| Formula | Space group | System | Theory | Remark | Result | lab value |
|---|---|---|---|---|---|---|
| YScGa2O6 | R3, no. 146 | - | DFT (r2SCAN) | - | Hill shear modulus 77.82 GPa; isotropic Young's modulus in the Voigt–Reuss–Hill (VRH) scheme 205.0 GPa; highest zone-center phonon frequency of the computed cell 679.2 cm-1; enthalpy of mixing ΔH_mix from the R32 end members YGaO3 and ScGaO3 -13.29 meV/atom; Poisson's ratio from the Hill-averaged bulk and shear moduli 0.317; longitudinal sound speed in the polycrystalline material 7.297 km s⁻¹ | - |
| HfTiCN | P3m1, no. 156 | - | DFT (PBEsol) | - | N(E) within ~0.4 eV of EF 0.376 states/eV per atom | - |
| AlSb (aluminium antimonide) | F-43m, no. 216 | (110) surface, 17.4 Å film | RPBE+D3 | - | calculated minimum direct energy gap 1.306 eV | bulk AlSb (F-43m): smallest direct gap 2.3 eV (300 K) |
| delafossite copper indium oxide | R-3m, no. 166 | - | RPBE | - | calculated minimum direct energy gap 0.682 eV | - |
| body-centered cubic potassium metal | - | (110) surface, 3.7 Å film | vdW-DF2 | - | surface energy γ 0.17 J/m2 | K (bcc, Im-3m): mean surface energy 0.149 J/m² |
| HfVN2 | P-6m2 | neutral V vacancy, 32-atom cell | DFT (r2SCAN) | doubtful: differences from other cells or methods may come from unequal k-meshes, smearings or other settings | maximum local spin moment 1.375 μB | - |
| TiTaAl4 | Amm2, no. 38 | neutral vacant aluminum site (site 2 of 4), 36-atom cell | DFT (PBEsol) | - | N(E) within ~0.4 eV of EF 0.445 states/eV per atom | - |
| IrO2 | P42/mnm | Hf substituting for Ir, 1 in 8 | DFT (r2SCAN) | - | N(E) within ~0.4 eV of EF 0.447 states/eV per atom | - |
| ε-FeSi-type nickel monosilicide | - | neutral vacant nickel site, 32-atom cell, Ni-rich | WC | doubtful: it includes the strain energy of another functional's geometry | formation energy E_f 1.21 eV | - |
| Hf2GaSi | Pmn2_1, no. 31 | - | PET-OMat-S (machine-learned potential) | - | lowest optical-branch frequency at the BZ center (negative for an imaginary mode) 80.40 cm-1 | - |
| zinc-blende AlAs | F-43m | (110) surface, 22.3 Å film | RPBE | - | E_vac − E_VBM 5.11 eV | AlAs (F-43m): ionisation energy 6 eV |
| Al2CTe | R3m, no. 160 | - | DFT (PBEsol) | - | lattice constant a 3.627 Å; c-axis lattice parameter 19.98 Å | - |
| Li4Ca4SbPAs2 | Fmm2, no. 42 | - | DFT (PBE) | - | volume 22.5 Å^3/atom | - |
| ScIn2Al2GaN6 | Cm | - | DFT (PBE) | - | mean interatomic distance between gallium and its 4 nearest neighbouring atoms 2.017 Å; mean interatomic distance between aluminum and its 4 nearest neighbouring atoms 1.935 Å | - |
| CdHgSTe | R3m | - | DFT (PBEsol) | doubtful | Hill shear modulus 13.18 GPa; isotropic Young's modulus in the Voigt–Reuss–Hill (VRH) scheme 36.21 GPa; elastic constant C11 67.65 GPa; elastic constant C12 38.79 GPa; elastic constant C13 34.01 GPa; elastic constant C33 81.16 GPa | - |
| W3MoTe8 | Pm, no. 6 | - | PBE+D3(BJ) | - | ΔEf -0.12 eV atom⁻¹ | - |
| CaMgO4 | P2_1/c, no. 14 | - | DFT (PBEsol) | doubtful | conduction-band effective mass 2.47 m₀ | - |
| HfNbS4 | P2/m, no. 10 | 2D sheet, 3 layers | PBE+D3(BJ) | - | electron work function 5.38 eV | - |
| PbCrO4 (lead(II) chromate) | Cmmm, no. 65 | (010) surface, 13.4 Å film | vdW-DF-cx | - | N(E) within ~0.2 eV of EF 0.419 states/eV per atom; spin polarisation near the Fermi level 87.96 %; maximum local spin moment 2.076 μB | - |
| ZrVF6 | I4/mmm, no. 139 | - | DFT (r2SCAN) | - | maximum local spin moment 2.167 μB | - |
| GaAl2N3 | P2, no. 3 | nitrogen-site sulfur (next to 2 Al and 2 Ga), 1 in 12 | MACE-MPA-0 (machine-learned potential) | - | substitutional energy 1.80 eV | - |
| SiGe | R3m, no. 160 | neutral germanium interstitial, 32-atom cell | DFT (PBEsol) | - | max. displacement of host atoms 0.123 Å | - |
| CaLi2 | - | (10-10) film, about 11 Å thick, with Y for the outermost Ca | BLYP | - | calculated band gap Eg 0.00 eV | - |
| MgCdZnO3 | P2_1/m, no. 11 | cadmium-site gallium, 1 in 4 | DFT-LDA | - | calculated widest gap in the density of states around EF 0.901 eV; calculated E_gap (HOMO-LUMO) 0.000 eV | - |
| TaNb2CN2 | Immm, no. 71 | (010) surface, 6.6 Å film | PET-OMat-S (machine-learned potential) | - | surface energy γ 1.01 J/m2 | - |
| BAlN2 | P3m1 | (11-20) surface, 8.6 Å film | PBE+D4 | - | surface energy γ 1.28 J/m2 | - |
| HfSiC2 | - | (11-20) thin film, about 10 Å thick (on the ordered crystal's own axes), with V for the outermost Hf | DFT (PBEsol) | - | maximum local spin moment 0.528 μB | - |
| Mg4SSe3 | Pm, no. 6 | sulfur-site antimony, 1 in 4 | DFT (PBEsol) | - | lattice constant a 6.693 Å; unit cell dimension b 4.228 Å; c-axis lattice parameter 7.308 Å; ⟨d⟩ from the doped site to its 4 NNs 2.777 Å; volume change per atom 2.618 % | - |
| MoSeTe | P63mc | sheet, 1 layer | HSE06@PBE | - | calculated minimum direct energy gap 1.739 eV | - |
| zinc blende gallium(III) phosphide | F-43m, no. 216 | (110) surface, 9.7 Å film | PBEsol+D3(BJ) | - | E_vac − E_VBM 5.33 eV | ionisation energy 6.01 eV ((110) face) |
| NbMn | R-3m, no. 166 | (10-10) surface, 5.2 Å film | MACE-MPA-0 (machine-learned potential) | - | surface energy γ 1.34 J/m2 | - |
| CdHgIr2O6 | Amm2 | - | DFT (PBE) | doubtful | N(E) within ~0.4 eV of EF 0.567 states/eV per atom | - |